{"compound": "hexagonal Pb₃Sc₅", "space_group": "#193", "method": "DFT-PBEsol", "net spin moment [μ_B/atom]": 0.0}
{"compound": "C15 Fe₂Lu", "space_group": "#227", "method": "DFT-r2SCAN", "net spin moment [μ_B/atom]": 1.2, "experiment": "saturation moment per atom = 0.967 μB"}
{"compound": "trirutile Ta₂CoO₆", "method": "PBE0", "remark": "in its own antiferromagnetic order", "net spin moment [μ_B/atom]": 0.0}
{"compound": "kagome Sn₂Fe₃", "space_group": "#166", "method": "optB86b-vdW", "net spin moment [μ_B/atom]": 1.2, "experiment": "net moment = 1.26 μB/atom (roughly, at 5 K, by magnetometry, on a single crystal)"}
{"compound": "Fe2MnSi", "space_group": "Fm-3m", "method": "DFT (LDA)", "remark": "in its own antiferromagnetic order", "net spin moment [μ_B/atom]": 0.0, "experiment": "saturation moment per atom = 0.65 μB (magnetization)"}
{"compound": "orthorhombic V₄KO₁₀", "space_group": "#63", "method": "LAK", "net spin moment [μ_B/atom]": 0.1}
{"compound": "hexagonal Co₃Nb", "space_group": "#186", "method": "HSE06+D3", "net spin moment [μ_B/atom]": 1.5, "experiment": "Co3Nb (C15, Fd-3m): saturation moment per atom = 0.128 μB"}
{"compound": "A15 PbNb₃", "space_group": "#223", "method": "AM05", "net spin moment [μ_B/atom]": 0.0}
{"compound": "OsO2", "space_group": "P42/mnm", "method": "DFT (LDA)", "net spin moment [μ_B/atom]": 0.0}
{"compound": "wolframite-type WFeO₄", "method": "revTPSS", "remark": "in its own antiferromagnetic order", "net spin moment [μ_B/atom]": 0.0}
{"compound": "orthorhombic ScGdO₃", "method": "DFT-PBEsol", "remark": "in its own antiferromagnetic order", "net spin moment [μ_B/atom]": 0.0}
{"compound": "monoclinic CeNaP₂Se₆", "space_group": "#14", "method": "SCAN", "remark": "in its own antiferromagnetic order", "net spin moment [μ_B/atom]": 0.0}
{"compound": "HfRh", "space_group": "Pm-3m", "method": "DFT-r2SCAN", "net spin moment [μ_B/atom]": 0.0}
{"compound": "monoclinic EuKPSe₄", "space_group": "#11", "method": "rev-vdW-DF2", "net spin moment [μ_B/atom]": 1.0}
{"compound": "Heusler AlHfNi₂", "space_group": "#225", "method": "DFT-PBE", "net spin moment [μ_B/atom]": 0.0}
{"compound": "tetragonal Ni₂TmB₂C", "space_group": "#139", "method": "vdW-DF-cx", "remark": "4f moments left out", "net spin moment [μ_B/atom]": 0.0}
{"compound": "cubic Rh₃Sc", "space_group": "#221", "method": "rVV10", "net spin moment [μ_B/atom]": 0.0}
{"compound": "orthorhombic MoI₂", "space_group": "#64", "method": "SCAN", "net spin moment [μ_B/atom]": 0.0}
{"compound": "hexagonal Rh₃Th₇", "space_group": "#186", "method": "revPBE", "net spin moment [μ_B/atom]": 0.0}
{"compound": "millerite (NiS)", "space_group": "R3m", "method": "PBE+D3", "remark": "D3 may have made this false", "net spin moment [μ_B/atom]": 0.0}
{"compound": "monoclinic W₃Eu₂O₁₂", "space_group": "#15", "method": "DFT-HSE06", "net spin moment [μ_B/atom]": 0.7}
{"compound": "FeCaSi₂O₆ hedenbergite", "method": "r2SCAN+D4", "remark": "in its own antiferromagnetic order", "net spin moment [μ_B/atom]": 0.0}
{"compound": "CdCl2-type NiI₂", "space_group": "#166", "method": "vdW-DF3-opt2", "remark": "in its own antiferromagnetic order", "net spin moment [μ_B/atom]": 0.0}
{"compound": "Th3P4-type Nd₃Te₄", "method": "revPBE+D3", "remark": "4f moments left out", "net spin moment [μ_B/atom]": 0.0}
{"compound": "L21 SnMnCo₂", "method": "vdW-DF3-opt2", "net spin moment [μ_B/atom]": 1.3, "experiment": "saturation moment per atom = 1.235 μB (powder, 5 K, SQUID)"}
{"compound": "hexagonal FeGe", "method": "AM05", "remark": "in its own antiferromagnetic order", "net spin moment [μ_B/atom]": 0.0, "experiment": "FeGe (cubic B20, P213): saturation moment per atom = 0.5 μB"}
{"compound": "Gd2CuO4", "space_group": "I4/mmm", "method": "r2SCAN+D3", "remark": "in its own antiferromagnetic order", "net spin moment [μ_B/atom]": 0.0}
{"compound": "dolerophanite (Cu₂O₅S)", "method": "HSE06+D3", "remark": "in its own antiferromagnetic order", "net spin moment [μ_B/atom]": 0.0, "experiment": "CuS0.5O2.5 (alloy, C2/m): saturation moment per atom = 0.0575 μB (along b, 1.5 K, neutron diffraction)"}
{"compound": "orthorhombic MnEuO₃", "method": "LAK", "net spin moment [μ_B/atom]": 2.0}
{"compound": "Heusler InTiPd₂", "method": "DFT-r2SCAN", "net spin moment [μ_B/atom]": 0.0}
{"compound": "rock-salt VO", "method": "r2SCAN+D3", "remark": "in its own antiferromagnetic order", "net spin moment [μ_B/atom]": 0.0}
{"compound": "cubic RuO₂", "space_group": "#205", "method": "HSE06+D3", "remark": "in its own antiferromagnetic order", "net spin moment [μ_B/atom]": 0.0}